Within DFT (PBEsol), Ca substituting for Mg in MgGa2Te4 (I-4) (1 in 5) is found to have a ΔE$_{sub}$ of -0.78 eV.
A Mg atom occupying a Zn lattice site in tetragonal Ba$_{2}$CoZnN (P4/mmm) (site fraction 1/6) was studied in PBEsol+DMFT, where its largest local d moment surviving at long times in the paramagnet equals 1.021 Bohr magnetons and its max. instantaneous d moment equals 1.800 Bohr magnetons.
A (001) film of Ag4Cu5 (about 12 Å thick ({531} on the underlying cubic axes), with Rh for the outermost Ag) was studied in optB88-vdW, where its density of states within about 0.2 eV of the Fermi energy equals 0.477 states/eV per atom.
Within HSEsol, RhAu4 (I4/m) is found to have a density of states within about 0.2 eV of the Fermi energy of 0.353 states/eV per atom.
Measurements on YTaN2O (alloy, Pnma) find a band gap of 2.1 eV (diffuse reflectance). Within r2SCAN meta-GGA, YTaN2O (Pnma) is found to have a calculated bandgap energy of 1.46 eV.
Within r2SCAN+rVV10, the (100) surface of CoPt3 (I4/mmm) (7.6 Å film) is found to have a WF of 5.33 eV.
Within HSE06+D3, a sheet of orthorhombic ZrF$_{4}$ (Ccce) (3 layers thick) is found to have a calculated E$_{g}$ (direct) of 7.901 eV.
A neutral Sc-on-Bi antisite in Sc3P2Bi (P63/mmc) (36-atom cell) was studied in DFT (PBEsol), where its density of states within about 0.4 eV of the Fermi energy equals 0.455 states/eV per atom.
Within PET-MAD-S 1.6 (machine-learned potential), trigonal Pd$_{2}$CuIn (P3m1) is found to have an enthalpy of formation of -0.04 eV per atom.
Within HSE06 hybrid DFT, a neutral vacancy on the Zn sublattice (site 3 of 3) in orthorhombic CdZnSSe (Pmm2) (24-atom host supercell, chemical potentials taken from the elemental phases) (remark: doubtful: it includes the strain energy of another functional's geometry) is found to have a formation enthalpy of 4.78 eV.
A neutral vacancy on the Y sublattice in a sheet of YHSe$_{2}$ (cell size N$_{atoms}$ = 32) was studied in HSE06 hybrid DFT, where its calculated maximum gap around the Fermi energy equals 1.244 eV, its calculated energy of the lowest unoccupied state relative to the highest occupied state equals 0.349 eV, its total spin magnetic moment of the cell equals 1 Bohr magnetons and its largest local spin magnetic moment μ$_{spin}$ equals 0.145 Bohr magnetons.
The (10-10) surface of W2Fe3Si (P63/mmc) (4.1 Å film) was studied in HSE06 hybrid DFT, where its calculated bandgap energy equals 0.00 eV.
Within mTASK, orthorhombic BeCdSe$_{2}$ (Pmn2$_{1}$) is found to have a m$_{e}$* of 0.24 mₑ.
Within HSE06 hybrid DFT, a neutral vacancy on the Zn sublattice in tetragonal CdZn$_{4}$Te$_{5}$ (I$\bar{4}$) (30-atom host supercell, chemical potentials taken from the elemental phases) (remark: doubtful: it includes the strain energy of another functional's geometry) is found to have a formation enthalpy of 3.30 eV.
a (110)-oriented monoclinic HfO$_{2}$ surface (P2$_{1}$/c) (d$_{slab}$ = 10.8 Å) was studied in r2SCAN meta-GGA, where its surface energy equals 1.60 J m-2.
orthorhombic Li$_{2}$CuAs (Cmcm) was studied in DFT (PBEsol), where its atomic volume equals 15.5 A^3/atom.
Nb substituting for Ta in TiTa2B4 (Immm) (1 in 10) was studied in r2SCAN meta-GGA, where its ΔE$_{sub}$ equals 0.06 eV.
Within SCAN+rVV10, a Zr atom occupying a Ti lattice site in monoclinic TiAl$_{7}$ (P2/m) (site fraction 1/4) (remark: doubtful: it includes the strain energy of another functional's geometry) is found to have a ΔE$_{sub}$ of -0.05 eV.
Neutral As on the In site (site 3 of 4) in orthorhombic In$_{8}$P$_{7}$As (Pmmm) (cell size N$_{atoms}$ = 32) was studied in DFT (PBEsol), where its density of states within about 0.4 eV of the Fermi energy equals 0.439 states/eV per atom.
The (11-20) surface of ScAgGa (P63/mmc) (8.9 Å film) was studied in HSE06 hybrid DFT (remark: doubtful: it includes the strain energy of another functional's geometry), where its surface energy equals 1.36 J m-2.
Within r2SCAN-L, a neutral vacancy on the N sublattice (site 3 of 3) in tetragonal Hf$_{3}$Zr$_{2}$C$_{2}$N$_{3}$ (I4mm) (50-atom host supercell, chemical potentials taken from the elemental phases) (remark: doubtful: it includes the strain energy of another functional's geometry) is found to have a formation enthalpy of 3.59 eV.
A neutral vacancy on the Nb sublattice in tetragonal NbMoO$_{4}$ (I$\bar{4}$m2) (cell size N$_{atoms}$ = 30) was studied in WC, where its density of states within about 0.4 eV of the Fermi energy equals 0.398 states/eV per atom.
A neutral Ag vacancy (site 4 of 5) in NiAg5Cu6Sn4 (Pm) (32-atom cell) was studied in DFT (PBEsol), where its density of states within about 0.4 eV of the Fermi energy equals 0.338 states/eV per atom.
tetragonal La$_{3}$Cr$_{2}$N$_{6}$ (I4/mmm) was studied in PBEsol+SOC (remark: doubtful), where its magnetic moment per atom equals 0.01 μB per atom.
a (001)-oriented orthorhombic V$_{3}$Mo surface (Cmcm) (d$_{slab}$ = 6.4 Å) was studied in DFT-LDA (remark: doubtful: it includes the strain energy of another functional's geometry), where its surface energy equals 3.06 J m-2.
A Li atom occupying a Ru lattice site in WC-type RuB (site fraction 1/18) was studied in HSE06 hybrid DFT, where its density of states within about 0.4 eV of the Fermi energy equals 0.198 states/eV per atom.
Within r2SCAN meta-GGA, tetragonal Co$_{6}$Pd (I4/mmm) is found to have a density of states within about 0.2 eV of the Fermi energy of 0.752 states/eV per atom, a spin polarization ratio near the Fermi energy of -61.24 % and a largest local spin magnetic moment μ$_{spin}$ of 2.049 Bohr magnetons.
When Pd3Si (Pnma) is measured, the formation enthalpy is -253 kJ/mol (298 K). Within MACE-MPA-0 (machine-learned potential), tetragonal Pd$_{3}$Si (I$\bar{4}$) is found to have an enthalpy of formation of -0.59 eV per atom.
orthorhombic CsKMg$_{2}$SbAs (Imm2) was studied in BEEF-vdW, where its hole effective mass (harmonic mean over directions) equals 0.586 mₑ, its G$_{VRH}$ equals 11.49 GPa, its E$_{VRH}$ equals 28.16 GPa, its maximum zone-centre phonon frequency ω$_{max}$ of the modelled cell equals 276.2 cm⁻¹, its Poisson's ratio from the Hill-averaged bulk and shear moduli equals 0.226 and its v$_{L}$ (polycrystal) equals 3.077 km s⁻¹.
Within HSEsol, monoclinic MgBe$_{2}$Se$_{3}$ (Cc) is found to have a calculated bandgap energy of 3.43 eV.
A sheet of trigonal HfZrNbS$_{6}$ (P312) (layer number N = 1) was studied in vdW-DF3-opt2, where its calculated bandgap energy equals 0.00 eV.
A neutral Bi vacancy (site 2 of 4) in Bi4Sb2SeTe8 (P3m1) (45-atom cell) was studied in rVV10 (remark: doubtful: the moment doesn't fit the electron count, so bands are partly filled on this k-mesh), where its total spin magnetic moment of the cell equals 1.213 Bohr magnetons and its largest local spin magnetic moment μ$_{spin}$ equals 0.123 Bohr magnetons.